Q: What does PBEsol give for cubic Cu6FeGeS8 (F-43m, No. 216) (external pressure of 5 GPa) (remark: doubtful)?
A: The maximum site-projected spin moment is 2.232 Bohr magnetons.

Task: estimate the mBJ result for rhombohedral ScZnInO4 (R3m, No. 160) (+2.25% (11-20) biaxial strain, out-of-plane dimension fixed).
Answer: computed bandgap energy 3.16 eV

Q: What does PBEsol give for monoclinic Mg2CdZn3O6 (Cm, No. 8)?
A: The V/N is 12.5 Å³ per atom.

Q: What does r2SCAN+rVV10 give for hexagonal AgAl (P-6m2, No. 187) (remark: doubtful: it includes the strain energy of another functional's geometry)?
A: The enthalpy of formation is -0.02 eV per atom.

Task: estimate the PBEsol result for monoclinic Cu4In3AlO8 (C2/m, No. 12) (+1.5% (001) biaxial strain, out-of-plane dimension fixed).
Answer: energy relative to the unstrained structure 6.083 meV/atom and direction-averaged in-plane stress σ_ip (positive for tension) 5.296 GPa

Q: What does PET-OMat-S (machine-learned potential) give for tetragonal Cd3Hg2Se5 (I-4m2, No. 119) (-3.6% (110) biaxial strain, out-of-plane dimension fixed)?
A: The energy relative to the unstrained structure is 24.73 meV/atom and the direction-averaged in-plane stress σ_ip (positive for tension) is -3.941 GPa.

Q: What does PBEsol give for trigonal GaB5P3As3 (P3m1, No. 156)?
A: The Debye temperature (elastic) is 619.6 K.

Q: What does PET-OMat-S (machine-learned potential) give for rhombohedral Mn2NiCu (R3m, No. 160)?
A: The enthalpy of formation is 0.05 eV per atom.

Task: estimate the PET-OMat-S (machine-learned potential) result for tetragonal SnGeSi14 (P-42m, No. 111).
Answer: enthalpy of formation 0.04 eV per atom

Task: estimate the MACE-MPA-0 (machine-learned potential) result for tetragonal BaNi2PAs (P4mm, No. 99).
Answer: bulk elastic modulus 82 GPa

Task: estimate the RPBE+D3 result for tetragonal InAlSb2 (P-4m2, No. 115) (remark: doubtful: it includes the strain energy of another functional's geometry).
Answer: energy difference ΔE with respect to the F-43m phase -5.87 meV/atom

Q: What does PBE+D3 give for monoclinic In2GaAlP4 (Cm, No. 8)?
A: The V/N is 23.4 Å³ per atom.

Q: What does AM05 give for tetragonal ThPd4Al8 (I4/mmm, No. 139) (fixed ThCu4Al8 cell)?
A: The near-Fermi-level density of states (DOS, window half-width ≈ 0.4 eV) is 0.324 states/eV per atom.

Task: estimate the r2SCAN result for orthorhombic CdSnO3 (remark: doubtful: it includes the strain energy of another functional's geometry).
Answer: energy difference ΔE with respect to the C2/m phase -104.9 meV/atom

Q: What does PET-OMAD-S (machine-learned potential) give for tetragonal C3Si (P-4m2, No. 115)?
A: The enthalpy of formation is 0.39 eV per atom.

Q: What does PBE give for rhombohedral Al2O3 (R3m, No. 160) (remark: without LO-TO splitting)?
A: The ω_max(Γ) is 824 cm^-1.
In experiments on Al2O3 (corundum, R-3c), the highest zone-centre phonon is 751 cm⁻¹ (ceramic, Raman backscattering).

Q: What does r2SCAN give for cubic Mn3Al (Fm-3m, No. 225) (remark: not the ground state)?
A: The total magnetic moment per atom is 1.48 Bohr magnetons per atom.

Q: What does PBEsol give for cubic Na2TaNbO6 (Fm-3m, No. 225) (-1% strain applied along the [110] axis)?
A: The V/N is 12.2 Å³ per atom.

Task: estimate the rev-vdW-DF2 result for hexagonal TaNbN2 (P-6m2, No. 187).
Answer: near-Fermi-level density of states (DOS, window half-width ≈ 0.2 eV) 0.186 states/eV per atom and mean carrier speed at the Fermi energy 4.565 10⁵ m/s

Q: What does PBE give for GeSi2N4 (Pm) (+2.4% biaxial strain in the (100) plane) (remark: doubtful)?
A: The energy relative to the unstrained structure is 15.91 meV/atom.

Task: estimate the PBE result for Si3Ge3N8 (Pm) (+0.5% biaxial strain in the (001) plane).
Answer: a 7.906 Å, b-axis length 3.029 Å, lattice parameter c 7.885 Å, density 4.203 g/cm³, average nearest-neighbor distance 1.774 Å and minimum distance from Ge to its nearest neighbors 1.827 Å

Task: estimate the PET-OMat-S (machine-learned potential) result for rhombohedral Mn2PI (R-3m, No. 166).
Answer: enthalpy of formation -0.16 eV per atom

Q: What does HSE06@PBE give for demicheleite-(Br) (BiSBr) (-1.5% (100) biaxial strain)?
A: The computed min. direct gap is 2.815 eV.
Experiment gives BiSBr (Pnma) a smallest direct gap of 2.25 eV (nanostructure, optical absorption).

Task: estimate the LDA result for hexagonal HfReS2Se2 (P-6m2, No. 187) (-1.2% (0001) biaxial strain).
Answer: near-Fermi-level density of states (DOS, window half-width ≈ 0.2 eV) 0.487 states/eV per atom

Q: What does PBEsol give for monoclinic Si3C2Ge (Cm, No. 8) (-2.4% (001) biaxial strain, out-of-plane dimension fixed) (remark: doubtful)?
A: The energy relative to the unstrained structure is 17.43 meV/atom.

Task: estimate the PBEsol result for B82 Ni2In.
Answer: V/N 13.5 Å³ per atom
As measured, Ni2In (P63/mmc) has a volume of 13.56 Å³/atom (diffraction).

Task: estimate the WC result for a sheet of W2MoS5Se.
Answer: computed bandgap energy 1.67 eV

Task: estimate the PBEsol result for orthorhombic LiFeNO4 (Pnma, No. 62) (remark: not the ground state).
Answer: total magnetic moment per atom 0.57 Bohr magnetons per atom

Task: estimate the PBE result for trigonal ZnCdTe2 (P3m1, No. 156) (-0.75% strain applied along the [11-20] axis).
Answer: mean strain normal to the load axis 0.220 %

Q: What does PBEsol give for L12 LaPd3 (Pm-3m, No. 221)?
A: The V/N is 17.9 Å³ per atom.
As measured, it has a volume of 18.98 Å³/atom (diffraction).

Q: What does PET-OMAD-S (machine-learned potential) give for HfPtSi2 (Pmn21) (-2.4% biaxial strain in the (001) plane)?
A: The V/N is 14.9 Å³ per atom.

Q: What does MACE-MPA-0 (machine-learned potential) give for monoclinic NbTi3O8 (Cm, No. 8)?
A: The lowest zone-center optical phonon frequency (negative if imaginary) is 70.00 cm^-1.